r2SCAN gives KMgAs (space group P4/nmm) an energy of formation of -0.86 eV per atom.

PBEsol gives A15 Mo3Os (space group Pm-3n) a logarithmic mean energy of the phonons that couple of 14.3 meV, a London penetration depth without defects of 57 nm, a coherence length without defects of 13 nm, a spread of the superconducting gap over the Fermi surface of 28 % and a product of λ and the phonons' mean square energy of 392 meV².

r2SCAN predicts that Mg3Zn (space group P6_3/mmc) has a density of 2.94 g/cm³, an energy above competing phases of 24 meV/atom, a cohesive energy of 1.69 eV/atom and a states at Fermi level of 0.29 per eV per atom. In the lab, Mg3Zn (amorphous) shows a density of 2.65 g/cm³ (metallic glass).

r2SCAN predicts that CaNiH3 (space group Pm-3m) has a density of 3.95 g/cm³, an energy above competing phases of -24 meV/atom, a cohesive energy of 3.27 eV/atom and a states at Fermi level of 0.16 per eV per atom.

PBEsol gives lithium hexafluorotantalate (space group Fm-3m) a net moment of 0.00 μB per atom.

r²SCAN+rVV10 predicts that MgHg3Te4 (space group P-43m) has a net moment of 0.00 μB per atom.

HSE06 predicts that Mg3CdS4 (space group P-43m) has a calculated least direct gap of 3.77 eV.

r²SCAN, averaged at 300 K predicts that scheelite-type lead molybdate has a mean hole mass of 1.57 mₑ.

r2SCAN predicts that Cs3CoF6 (space group Fm-3m) (remark: without LO-TO splitting) has a top optical phonon of 547 cm⁻¹.

r2SCAN gives KZnSb (space group P63/mmc) an electronic permittivity of 9.38.

r2SCAN predicts that NaInSe2 (space group R-3m) has a change of the mean refractive index with pressure of 1.20 10⁻³ per GPa, a largest stress-optic coefficient of 13.26 per TPa and a largest acousto-optic figure of merit for longitudinal sound of 11.9 10⁻¹⁵ s³/kg.

anisotropic Eliashberg theory in r²SCAN gives BaZnAl3 (space group I4mm) a superconducting temperature by anisotropic Eliashberg theory in r2SCAN of 0.3 K.

r²SCAN+rVV10 predicts that Ba2BiBr (space group R-3m) has a frequency of ²⁰⁹Bi's highest NQR line of 24.2 MHz.

PBEsol predicts that zinc hexafluorostannate (space group Fm-3m) has a net moment of 0.00 μB per atom.

r2SCAN gives TaBeB (space group P-6m2) a calculated band gap of 0.00 eV.

r²SCAN+rVV10 predicts that Cs2KLuCl6 (space group Fm-3m) has a net moment of 0.00 μB per atom.

r²SCAN, of the electrons alone predicts that BeTe (space group F-43m) has a refractive index of 2.623 and a birefringence of 0.000. As measured, it has a refractive index of 2.65 (at 589 nm).

r²SCAN, of the electrons alone, at long wavelengths predicts that sodium hexafluorotantalate (space group Fm-3m) has a refractive index of 1.342 and a birefringence of 0.000.

r2SCAN predicts that FeBi2 (space group Pnnm) has a calculated band gap of 0.00 eV.

r²SCAN, from the Fermi surface predicts that tetragonal diplatinum silicide has a mean plasma frequency of 7.36 eV.

DD-r²SCANH with spin-orbit coupling predicts that AgCu2TaS4 (space group P-42m) has a calculated band gap of 3.13 eV.

r2SCAN gives YPd2Al (space group Fm-3m) a density of 7.63 g/cm³, an energy above competing phases of 104 meV/atom, a cohesive energy of 4.84 eV/atom and a states at Fermi level of 0.48 per eV per atom.

PBEsol gives Heusler Pd2HfAl a rise of pressure for each kelvin at fixed volume and 300 K by PBEsol of 6.40 MPa/K.

HSE06 predicts that Cs2PbO3 (space group Cmcm) has a calculated band gap of 2.92 eV.

r2SCAN predicts that RbScO2 (space group P6_3/mmc) has an energy of formation of -2.94 eV per atom.

r²SCAN+D4 predicts that titanium nitride bromide (space group R-3m) has a hole mass in the lightest direction of 0.70 mₑ, a hole mass in the heaviest direction of 1.76 mₑ, a holes' distance to the next band at their edge of 0.45 eV and a mean hole mass within the layers of 1.76 mₑ.

G0W0 with spin-orbit coupling gives RbLuSe2 (space group R-3m) a calculated band gap of 3.42 eV.

r2SCAN gives lithium zinc antimonide (space group P4/nmm) a volume of 20.9 Å³ per atom.

r²SCAN+rVV10 gives Tl2CdGeTe4 (space group I-42m) a calculated band gap of 0.46 eV.

PBEsol, harmonic predicts that Zr2AuH2 (space group I4/mmm) (element: Au) has a lowest optical phonon at Γ (negative if imaginary) by PBEsol of 110 cm⁻¹, a highest phonon at Γ without the LO shift by PBEsol of 1159 cm⁻¹, a lowest phonon among the waves that double the cell (negative if imaginary) by PBEsol of 24 cm⁻¹, a most imaginary phonon (negative, or 0 if there is none) by PBEsol of 0 cm⁻¹, a top of the phonon spectrum by PBEsol of 1172 cm⁻¹ and a mean phonon frequency by PBEsol of 518 cm⁻¹.

r²SCAN+rVV10 gives cubic cesium lead bromide (space group Pm-3m) a density of 4.73 g/cm³, an energy above competing phases of 36 meV/atom and a cohesive energy of 3.12 eV/atom. In experiments on CsPbBr3 (orthorhombic, Pnma), the density is 4.86 g/cm³.

r2SCAN gives L10 CoPt (space group P4/mmm) a net moment of 1.22 μB per atom. In experiments on CoPt (P4/mmm), the net moment is 1.2 μB/atom.